Simulation summary

## Cu₂CdSiTeS₃ (Pmn2₁), temperature: 300
r2SCAN meta-GGA results
lattice thermal conductivity in its best direction at 300 K by the Boltzmann equation in r2SCAN: 2.94 W/(m K)
mean lattice thermal conductivity with one isotope of each element at 300 K by the Boltzmann equation in r2SCAN: 2.64 W/(m K)
share of the heat-carrying phonons' scattering that is by four-phonon collisions at 300 K by the Boltzmann equation in r2SCAN: 13.1 %
free path beyond which half of the heat is carried at 300 K by the Boltzmann equation in r2SCAN: 127.6 nm
lattice thermal conductivity along a at 300 K by the Boltzmann equation in r2SCAN: 2.74 W/(m K)
lattice thermal conductivity along b at 300 K by the Boltzmann equation in r2SCAN: 2.18 W/(m K)

## Ca2Au3In5 (Cmc21), (100) surface
r2SCAN+rVV10 results
work function: 4.04 eV

## Ag₂CdSiTeSe₃ (Cm)
HSE06 hybrid DFT results
calculated band gap: 1.21 eV

## LaPdSiH (P4/nmm)
HSE06 hybrid DFT results
calculated band gap: 0.00 eV

## CaMgS₂ (R-3m)
Kwant, on bands from HSE06 with spin-orbit coupling results
remark: or more, for an indirect gap, without phonons
tunnelling resistance at zero bias: 5 log₁₀ of Ω cm²

## Hg₂SnSiP₄ (I-4)
HSE06 hybrid DFT results
calculated least direct gap: 1.18 eV

## Sc₃FeC₄ (Immm)
r2SCAN meta-GGA results
share of sunlight that a flat surface absorbs: 55 %
transmittance of daylight through a film 10 nm thick: 32 %
plasmonic quality −ε1/ε2 at 633 nm: 0.00
reflectance at 633 nm: 46 %
mean ε2 of the transitions between bands from 800 to 2500 nm: 20.0
mean absorption of a small sphere in water from 700 to 1350 nm: 5.5 μm² per μm³

## ZnMoO4 (P2/c)
BSE on r2SCAN results
linear dichroism of the O K edge: 4.16 Mb
depth of the O K edge's first peak under the conduction band by the Bethe-Salpeter equation: 1.5 eV

## Ca₃Ag₂In₉ (Immm)
Meep, on r2SCAN results
wire-grid extinction ratio at 193 nm: 4.3 dB
wire-grid transmittance at 193 nm: 25 %

## BaAu₂O₄ (I4₁/a)
r2SCAN+U results
volume: 15.4 Å³ per atom
experiment: volume 15.14 Å³/atom (diffraction)

## Y₅Al₂O₂ (Imma)
r2SCAN meta-GGA results
density: 4.29 g/cm³
energy above competing phases: 99 meV/atom
cohesive energy: 5.28 eV/atom
states at Fermi level: 0.47 per eV per atom

## NiSO₄ (Cmcm), temperature: 300
Boltzmann equation in the hybrid HSE06 results
remark: without scattering by spins
mean lattice thermal conductivity at 300 K by the Boltzmann equation in HSE06: 7.85 W/(m K)
lattice thermal conductivity in its worst direction at 300 K by the Boltzmann equation in HSE06: 6.56 W/(m K)
ratio of the best direction's lattice thermal conductivity to the worst's at 300 K by the Boltzmann equation in HSE06: 1.43

## Sr3WN3 (P63/m)
r2SCAN, with independent particles results
film's extinction coefficient k at 365 nm: 0.92
film's refractive index n at 365 nm: 2.25

## Ba₂Ta₂O₇ (Cmcm), temperature: 300, mass of: Ba, mass: 27.0
Boltzmann equation in the hybrid HSE06, with Ba's mass set to 27 results
mean lattice thermal conductivity at 300 K by the Boltzmann equation in HSE06, with one element's mass changed: 3.86 W/(m K)
mean lattice thermal conductivity with one isotope of each element at 300 K by the Boltzmann equation in HSE06, with one element's mass changed: 3.86 W/(m K)
mean width of the phonons, as a share of their frequency, at 300 K by the Boltzmann equation in HSE06, with one element's mass changed: 2.78 %
share of the lattice thermal conductivity that is tunnelling between modes at 300 K by the Boltzmann equation in HSE06, with one element's mass changed: 14.80 %
share of the heat-carrying phonons' scattering that is by four-phonon collisions at 300 K by the Boltzmann equation in HSE06, with one element's mass changed: 8.6 %
free path beyond which half of the heat is carried at 300 K by the Boltzmann equation in HSE06, with one element's mass changed: 9.0 nm

## ZrCu5 (F-43m)
r2SCAN meta-GGA results
net moment: 0.00 μB per atom

## β-BiFeO3 (Pnma)
r2SCAN meta-GGA results
largest atomic moment: 3.82 μB
magnetisation: 0.00 T
lead of parallel spins over the best other order: -263 meV per magnetic atom
experiment: BiFeO3 (R3c): saturation magnetisation 0.0013 T (298 K, approximate, epitaxial film of an antiferromagnet); BiFeO3 (rhombohedrally distorted perovskite, R3c): ordered moment 4.11 μB (single crystal, for Fe)